Computed values

* tetragonal SrFeCO₂ (space group P4/mmm, #123), spins ferromagnetic: PBE atomic volume 11.9 Å³ per atom
* MgTiO3 (space group P4mm), at 10 GPa: PBE+U atomic volume 11.5 Å³ per atom; vs measured: MgTiO3 (R-3) at ambient pressure: volume 10.26 Å³/atom (diffraction)